First-principles data

With PBEsol, harmonic, we obtain for rutile-type ZrO2 [P42/mnm] a lowest zone-centre optic phonon wavenumber calculated with PBEsol (negative when imaginary) of 112 cm⁻¹, a highest Γ-point phonon frequency without LO-TO splitting (PBEsol) of 768 cm⁻¹, a lowest cell-doubling zone-boundary phonon frequency from PBEsol (imaginary frequencies given as negative) of 61 cm⁻¹, a most negative phonon frequency (PBEsol, 0 if no imaginary modes) of 0 cm⁻¹, a highest phonon frequency calculated with PBEsol of 768 cm⁻¹ and an average phonon wavenumber in GGA-PBEsol of 345 cm⁻¹. In the lab, ZrO2 (monoclinic, P21/c) shows a highest zone-centre phonon of 757 cm⁻¹ (highest Raman-active mode, Raman spectroscopy).

With r2SCAN+D4, we obtain for orthorhombic Hg2AsI [Pmma] a smallest energy separation to the next band among states near the valence band maximum of 0.00 eV, a hole effective mass in the lightest direction of 0.23 m₀, a highest hole effective mass in any crystal direction of 15.97 m₀, a separation ΔE between the top valence band and the next lower band at the hole band edge of 0.04 eV, a mean effective mass m* of the heavier charge carrier of 0.59 m₀ and a contrast in directionality between electrons and holes of 3.0.

Calculations on orthorhombic RhOF [Pmn21] with HSE06 yield a computed energy band gap of 2.13 eV.

Calculations on hexagonal HgNbS2 [P-6m2] with r2SCAN+rVV10, from the optical spectrum yield a Drude plasma energy ħω_p of 3.77 eV.

With PBEsol, we obtain for hexagonal CaHg2 [P6/mmm] a ρ_ph(300 K) along the most conductive axis of 18.57 uOhm cm, a ρ_max/ρ_min over crystal directions of 1.81 and a ρ(300 K) for 8 nm × 8 nm wire of 27.8 uOhm cm.

With r2SCAN+rVV10, we obtain for NaThS2 [R-3m] a formation energy of -1.87 eV/atom.

With rev-vdW-DF2, we obtain for tetragonal Sr3Bi4I2 [I4/mmm] a ρ_calc of 6.92 g cm⁻³, an energy relative to competing phases of 28 meV atom⁻¹ and a DOS(E_F) of 0.33 per eV per atom.

Calculations on K2NiF4-type Ba2ZrO4 with HSE06+D3 yield a volume per atom of 16.3 A^3/atom. Experiment gives Ba2ZrO4 (I4/mmm) a volume of 17.16 Å³/atom (diffraction).

Calculations on SrAs [P63/mmc] with r2SCAN yield a net magnetic moment μ of 0.00 μ_B/atom.

With r2SCAN, we obtain for beta-NaFeO2-type magnesium silicon nitride an electron DOS mass of 0.36 m₀, an electron effective mass in the lightest direction of 0.36 m₀, a maximum directional electron effective mass of 0.38 m₀, a splitting between the lowest and next conduction bands at the conduction band minimum of 1.27 eV, a hole density-of-states effective mass of 3.14 m₀ and a hole effective mass in the lightest direction of 0.95 m₀.

With HSE06, we obtain for monoclinic CsNb(AsO4)2 [C2/m] a computed E_g^dir of 4.14 eV.

Calculations on rhombohedral zirconium pyrophosphate [R-3] with perturbation theory for the Raman spectrum (r2SCAN, on vdW-DF3-opt2's modes) yield a Raman scattering efficiency of the strongest peak in the 700–1400 cm⁻¹ range of 144.5 10⁻⁹ per cm and steradian, an integrated intensity of the dominant Raman line in the 700 to 1400 cm⁻¹ window normalised to the sum over all lines above 50 cm⁻¹ (LO lines excluded) of 57 % and a total Raman scattering efficiency in the 700–1400 cm⁻¹ range (excluding LO modes) of 151.4 10⁻⁹ per cm and steradian.

Calculations on Li2ZrN2 [P-3m1] with r2SCAN, at 300 K with vibrations yield a phonon-corrected volume V at 300 K from the r2SCAN meta-GGA of 10.29 A^3/atom.

With r2SCAN, we obtain for triclinic TaNbH6As4O18 [P1] a ρ_calc of 4.15 g cm⁻³, an energy relative to competing phases of 20 meV atom⁻¹ and a cohesive energy (E_coh) of 4.63 eV/atom.

With r2SCAN, we obtain for tetragonal ScZrN2 [I41/amd] an electrical resistivity due to phonon scattering at 300 K in the direction of highest conductivity, calculated with r²SCAN of 11.91 uOhm cm, a resistivity anisotropy ρ_max/ρ_min (r2SCAN) of 1.37, a Ziman resistivity ρ_e-ph at T = 77 K (r²SCAN) of 0.67 uOhm cm, a temperature coefficient of the phonon-limited resistivity at 300 K of 0.48 % per K, an electron transport lifetime τ_tr at 300 K (Drude model, r2SCAN) of 9.5 fs and an unscreened plasma frequency ω_p from the r²SCAN functional of 6.28 eV.

With PBEsol, we obtain for orthorhombic ScHf2S4 [Cmmm] a volume per atom of 18.5 A^3/atom.

Calculations on trigonal CaZn2P2 [P-3m1] with HSE06 yield a computed E_g^dir of 1.88 eV, a ρ_calc of 4.01 g cm⁻³ and an energy relative to competing phases of -108 meV atom⁻¹.

Calculations on tetragonal Mg3TeF4 [P-4m2] with r2SCAN+rVV10 yield a ρ_calc of 3.36 g cm⁻³, an energy relative to competing phases of 154 meV atom⁻¹ and a cohesive energy (E_coh) of 4.44 eV/atom.

Calculations on hexagonal Zr6CuBi2 [P-62m] with PBEsol yield a volume per atom of 21.8 A^3/atom.

With HSE06+D3, we obtain for monoclinic tin disulfide [Pc] a computed E_g^dir of 1.46 eV, a computed SOC-corrected band gap of 1.46 eV, a ρ_calc of 4.54 g cm⁻³ and an energy relative to competing phases of 68 meV atom⁻¹. In experiments on SnS2 (CdI2 type (C6), P-3m1), the smallest direct gap is 2.88 eV (direct transition, optical absorption). In experiments on SnS2 (P-3m1), the density is 4.6 g/cm³. In experiments on SnS2 (berndtite, P-3m1), the band gap is 2.1 eV.

With r2SCAN+rVV10, we obtain for tetragonal YBiTe4 [P4/nmm] a bandwidth of hyperbolic dispersion of 1.76 eV, a chroma of 6, a CIELAB lightness of 78, an a* of 3, a yellowness (b*) of 6 and a minimum plasma frequency over polarization directions of 0.51 eV.

With r2SCAN with independent particles and optB86b-vdW's gap, where absorption reaches 1 per μm, we obtain for orthorhombic germanium telluride [Pmn21] (remark: by direct transitions alone, 0.19 eV above the indirect gap) a photon energy at which the absorption coefficient reaches 1 μm⁻¹ of 0.69 eV.

Calculations on hexagonal Th3Be2Ge3H [P-62m] with r2SCAN yield a ρ_calc of 8.68 g cm⁻³, an energy relative to competing phases of -6 meV atom⁻¹, a cohesive energy (E_coh) of 5.09 eV/atom and a DOS(E_F) of 0.32 per eV per atom.

Calculations on orthorhombic Cs2TiS3 [Cmcm] with r2SCAN+rVV10 yield a ρ_calc of 3.70 g cm⁻³, an energy relative to competing phases of -78 meV atom⁻¹ and a cohesive energy (E_coh) of 4.28 eV/atom.

With r2SCAN+rVV10, we obtain for monoclinic NiGeSe [P21/c] a net magnetic moment μ of 0.00 μ_B/atom.

With DD-r2SCANH with spin-orbit coupling, we obtain for CsNaBe2Cl6 [P1] a computed energy band gap of 9.38 eV.

Calculations on tetragonal BaPt2B [P4/mbm] with PBEsol yield a formation energy of -0.52 eV/atom.

With r2SCAN, we obtain for hexagonal SrCd3 [P63/mmc] a formation energy of -0.27 eV/atom.

Calculations on cubic Th4Sb3 [I-43d] with r2SCAN yield a ρ_calc of 9.92 g cm⁻³, a cohesive energy (E_coh) of 5.38 eV/atom and a DOS(E_F) of 0.812 per eV per atom.

Calculations on TlScS2 [R-3m] with r2SCAN+rVV10 yield a computed energy band gap of 1.01 eV. In experiments on TlScS2 (P63/mmc), the band gap is 1.51 eV (optical).

Calculations on rhombohedral Li3Y2IrI4 [R-3m] with r2SCAN+rVV10 yield a ρ_calc of 5.55 g cm⁻³, an energy relative to competing phases of 21 meV atom⁻¹, a cohesive energy (E_coh) of 3.94 eV/atom and a DOS(E_F) of 0.07 per eV per atom.

Calculations on rhombohedral Mg2Pt3O8 [R-3m] with r2SCAN yield a ρ_calc of 8.29 g cm⁻³, an energy relative to competing phases of 27 meV atom⁻¹ and a cohesive energy (E_coh) of 4.67 eV/atom.